DFT results

## B19 TiAu [Pmma], -1% biaxial strain in the (100) plane
DFT (PBEsol) results
DOS within ~0.2 eV of EF: 0.977 states/eV per atom
mean carrier speed at the Fermi energy: 3.230 10⁵ m/s
spin polarization near the Fermi level: 9.54 %
maximum spin magnetic moment on a single atom: 0.380 μB
energy difference ΔE with respect to the unstrained lattice: 2.887 meV atom⁻¹
half-trace of the in-plane stress tensor (compression negative): -2.886 GPa
experimental value: unstrained TiAu (orthorhombic Pmma): ordered moment 0.15 μB (for Ti, neutron diffraction)

## Ag3Ti2Hf [P4/mmm]
optB88-vdW results
DOS within ~0.2 eV of EF: 1.232 states/eV per atom

## CuPd3 [P63/mmc]
WC results
DOS within ~0.2 eV of EF: 1.114 states/eV per atom

## Pd2RuMg [P4/mmm]
rSCAN results
DOS within ~0.2 eV of EF: 1.162 states/eV per atom
mean carrier speed at the Fermi energy: 3.016 10⁵ m/s

## B4P2NSb [P-4m2]
rev-vdW-DF2 results
DOS within ~0.2 eV of EF: 0.081 states/eV per atom

## NbSi4C5 [Imm2]
r2SCAN meta-GGA results
DOS within ~0.2 eV of EF: 0.212 states/eV per atom
Hill shear modulus: 133.2 GPa
aggregate Young's modulus Y (VRH): 331.3 GPa
ν_VRH: 0.243
longitudinal sound speed in the polycrystalline material: 9.924 km s⁻¹
transverse sound velocity vt of the polycrystalline aggregate: 5.780 km s⁻¹

## Hf6N2O [P-31m]
r2SCAN meta-GGA results
DOS within ~0.2 eV of EF: 0.631 states/eV per atom

## PtWTa6 [I4/mmm]
HSE06 hybrid DFT results
DOS within ~0.2 eV of EF: 0.493 states/eV per atom
Hill shear modulus: 95.23 GPa
aggregate Young's modulus Y (VRH): 251.7 GPa
elastic constant C11: 383.4 GPa
elastic constant C12: 164.7 GPa
elastic constant C13: 184.6 GPa

## TaNbSSe3 [P3m1]
DFT-LDA results
DOS within ~0.2 eV of EF: 0.887 states/eV per atom

## Cd2Si [Fm-3m]
vdW-DF2 results
DOS within ~0.2 eV of EF: 0.318 states/eV per atom
mean carrier speed at the Fermi energy: 8.370 10⁵ m/s
Hill shear modulus: 7.77 GPa
aggregate Young's modulus Y (VRH): 21.57 GPa
elastic constant C11: 42.53 GPa
elastic constant C12: 27.09 GPa

## Cu2TeS [Cmc21], in the unit cell of Ag2TeS
DFT (PBEsol) results
remark: doubtful: a control may not isolate what it is meant to, or may not be quite as described
DOS within ~0.2 eV of EF: 0.250 states/eV per atom

## NbTa2AsP2 [Amm2], -3% strain along [001], no Poisson relaxation
r2SCAN meta-GGA results
DOS within ~0.2 eV of EF: 0.147 states/eV per atom
energy difference ΔE with respect to the unstrained lattice: 13.89 meV atom⁻¹
uniaxial stress (tension positive): -9.177 GPa

## Ni4YGe [Cmmm]
optB88-vdW results
DOS within ~0.2 eV of EF: 0.641 states/eV per atom

## NiCuTa [P63/mmc]
SCAN+rVV10 results
DOS within ~0.2 eV of EF: 0.652 states/eV per atom

## Cu3MgPd2 [P4/mmm]
HSE06 hybrid DFT results
DOS within ~0.2 eV of EF: 0.244 states/eV per atom

## Bi2HgInSb2 [Pm]
DFT (PBEsol) results
DOS within ~0.2 eV of EF: 0.491 states/eV per atom
Hill shear modulus: 12.25 GPa
aggregate Young's modulus Y (VRH): 33.51 GPa
ν_VRH: 0.367
longitudinal sound speed in the polycrystalline material: 2.519 km s⁻¹
transverse sound velocity vt of the polycrystalline aggregate: 1.153 km s⁻¹